At the DFT-r2SCAN level, Li2CuP (space group P63/mmc) shows a bulk resistivity at room temperature of 29.2 μΩ cm.

According to r2SCAN+rVV10, for the best-conducting or the mean polarisation, trigonal TlGeH (space group P3̄m1, No. 164) has a lowest plasmon excitation energy (polarization-averaged or polarized along the best-conducting direction) of 11.19 eV.

At the r2SCAN, of the electrons alone, at long wavelengths level, rhombohedral Tl₃SbS₃ (space group R3m, No. 160) shows a linear birefringence of 0.230 and a refractive index n of 3.021.

According to DFT-r2SCAN, trigonal Li₂IrGa₃ (space group P3̄m1, No. 164) has a magnetic moment per atom of 0.00 μ_B/atom.

At the r2SCAN+rVV10 level, orthorhombic Na₅SnSb₄ (space group Cmmm, No. 65) shows a calculated band-gap energy of 0.00 eV.

According to DFT-r2SCAN, hexagonal LaPtPb (space group P6̄2m, No. 189) has a r2SCAN electron-phonon resistivity at 300 K in the lowest-resistivity direction of 45.58 μΩ cm, a ρ_max/ρ_min over crystal directions in r2SCAN of 2.33, a r2SCAN electron-phonon resistivity at 77 K in the Ziman approximation of 16.25 μΩ cm, a r2SCAN phonon-limited TCR at 300 K of 0.34 % per K, a Drude transport lifetime τ_tr at T = 300 K of 13.1 fs and an unscreened plasma frequency ω_p from the r²SCAN functional of 2.25 eV.

According to DFT-r2SCAN, ZrHg (space group P4/mmm) (remark: the magnetic order is undecided) has an absolute value of the spin polarization at E_F of 16 %.

In experiments on BiPO4 (phase not stated), the band gap is 3.85 eV. According to DFT-r2SCAN, tetragonal BiPO₄ (space group I4₁/amd, No. 141) has a calculated band-gap energy of 5.08 eV.

At the r2SCAN+rVV10 level, orthorhombic CsHICl (space group Pbcm, No. 57) shows an E_f of -1.22 eV/atom.

At the G0W0 with the Bethe-Salpeter equation (from r2SCAN) level, NaBC4O8 (space group I-42m) shows a lowest zero-momentum exciton energy E_X (G0W0/BSE) of 4.49 eV and a calculated exciton binding energy included in the optical gap of 3.27 eV.

In experiments on Sr3(PO4)2 (R-3m), the density is 4.53 g/cm³ (trigonal). At the r2SCAN+rVV10 level, α-Sr₃(PO₄)₂ (space group R3̄m, No. 166) shows a theoretical density of 4.59 g/cc, a ΔE vs. competing phases of -63 meV/atom and an energy of cohesion of 5.97 eV/atom.

According to DFT-HSE06, orthorhombic HgTaO₃ (space group Amm2, No. 38) has a theoretical density of 11.06 g/cc and a ΔE vs. competing phases of 307 meV/atom.

According to PBEsol, at 300 K with vibrations, orthorhombic Y₂Ru₃Si₅ (space group Ibam, No. 72) has a vibrationally corrected PBEsol equilibrium volume at 300 K of 16.09 Å³ per atom.

At the DFT-PBEsol level, BaPtSn (space group P-6m2) (wavelength: 532, thickness: 10) shows a minimum principal-axis plasma energy ħω_p,min of 3.75 eV, a power reflection coefficient at 532 nm of 46 %, a plasmonic quality factor −ε_1/ε_2 at 532 nm of 0.35, a CIE L* of 76, a colour coordinate a* of 7 and a yellowness (b*) of 13.

According to DFT-r2SCAN, Li2ZrF6 (space group P21/c) has an optical permittivity ε_opt of 2.33, a frequency of the softest optical mode at the Brillouin-zone center of 56 cm⁻¹ and an ω_max(Γ) with LO–TO splitting of 644 cm⁻¹.

At the PBEsol, quasi-harmonic to first order level, rhombohedral DyMg₅CuAg₃ (space group R3m, No. 160) shows an α_L (directional mean, 300 K, PBEsol) of 21.9 10⁻⁶/K, a PBEsol Grüneisen parameter γ at 300 K of 1.90 and a thermal pressure coefficient αK_T at 300 K (PBEsol) of 3.98 MPa/K.

Experiment gives BaBrF (P4/nmm) a density of 4.96 g/cm³ (tetragonal). According to DFT-r2SCAN, matlockite-type BaBrF (space group P4/nmm) has a theoretical density of 5.13 g/cc, a ΔE vs. competing phases of -66 meV/atom and an energy of cohesion of 4.86 eV/atom.

In the lab, LiI (Fm-3m) shows a volume of 27.00 Å³/atom (diffraction). At the DFT-r2SCAN level, hexagonal LiI (space group P6₃mc, No. 186) shows a mean atomic volume of 33.0 Å³ per atom.

According to r2SCAN+rVV10, tetragonal CsAuH₄ (space group I4/mcm, No. 140) has a theoretical density of 4.98 g/cc, a ΔE vs. competing phases of 72 meV/atom and an energy of cohesion of 2.47 eV/atom.

At the a calculation of effective masses (r2SCAN on HSE06's structure, without spin-orbit coupling) level, Cd2TiO4 (space group Pbam) shows a minimum eigenvalue of the hole effective-mass tensor of 0.73 m_e, a largest principal effective mass of holes of 2.17 m_e, a splitting between the top two valence bands at the VBM of 0.26 eV, a minimum interband spacing to the next-higher band over near-edge electron states of 0.66 eV and a minimum energy spacing between the highest and second-highest valence bands near the band edge of 0.15 eV.

Measurements on MoS2 (P63/mmc) find a cohesive energy of 5.13 eV per atom (heats of formation). Measurements on MoS2 (hexagonal, P63/mmc) find a density of 5060 kg/m³ (298 K). At the r2SCAN+rVV10 level, 1T-MoS₂ shows a theoretical density of 4.96 g/cc, a ΔE vs. competing phases of 293 meV/atom, an energy of cohesion of 4.75 eV/atom and an electronic density of states at the Fermi level N(E_F) of 0.36 per eV per atom.

At the DFT-PBEsol level, hexagonal Y₂AlSi₃ (space group P6/mmm, No. 191) shows a mean atomic volume of 19.0 Å³ per atom.

At the DFT-r2SCAN level, orthorhombic Sn₃SeS₂ (space group Pnma, No. 62) shows a magnetic moment per atom of 0.00 μ_B/atom.

At the DFT-HSE06 level, behierite (TaBO₄) shows a calculated lowest direct bandgap of 5.34 eV.

At the scattering in proportion to the density of states in r2SCAN with spin-orbit coupling level, UO2Br2 (space group I4/mmm) (temperature: 600, doping: 20) shows a thermoelectric power for 10²⁰ electrons/cm³ at 600 K assuming a relaxation time inversely proportional to the density of states of -321 μV K⁻¹ and a Seebeck coefficient α at 600 K for 10²⁰ cm⁻³ hole doping with relaxation time τ ∝ 1/DOS of 150 μV K⁻¹.

According to DFT-r2SCAN, LiNbS2 (space group R3m) has an E_f of -1.48 eV/atom.

According to DFT-r2SCAN, cubic CaZrPt (space group F4̄3m, No. 216) has a width of the transparency window above the lowest plasmon of 0.00 eV, a width of the photon-energy interval showing hyperbolic behaviour of 0.00 eV, a C* of 24, a CIE L* of 79, a colour coordinate a* of -3 and a yellowness (b*) of 24.

According to DFT-r2SCAN, orthorhombic ZrMoP₂ (space group Imm2, No. 44) has a solar absorptance of a flat surface of 51 %, a plasmonic quality factor −ε_1/ε_2 at 633 nm of 0.00, a power reflection coefficient at 633 nm of 51 %, a daylight transmittance at a film thickness of 10 nm of 19 %, a polarization-dependent reflectance difference (633 nm) of 4 points and a mean interband contribution to Im ε between 800 and 2500 nm of 21.4.

At the r2SCAN+rVV10 level, rhombohedral Bi₂OTe₂ (space group R3̄m, No. 166) shows a magnetic moment per atom of 0.00 μ_B/atom.

According to r2SCAN+D4, rhombohedral CdCN₂ (space group R3̄m, No. 166) has a static dielectric constant κ of 10.7.

According to HSE06 with spin-orbit coupling, triclinic GaTe₄(NH₂) (space group P1, No. 1) has a HSE06+SOC band gap of 1.22 eV, a HSE06 spin splitting at the valence band maximum of 147 meV, a HSE06 spin splitting at the conduction band minimum of 150 meV, a HSE06 Rashba coefficient α_R at the CBM of 0.78 eV Å, a uniaxial spin fraction at the CB edge (HSE06) of 98 % and a HSE06 overall share of conduction-band-edge spins along a single axis of 91 %.

According to r2SCAN+rVV10 with independent particles and r2SCAN+rVV10's gap, trigonal Ba₃ONBr (space group P3m1, No. 156) has an independent-particle electronic dielectric constant of 5.09 and a spread of the absorption onset energy E_onset between polarisations of 0.32 eV.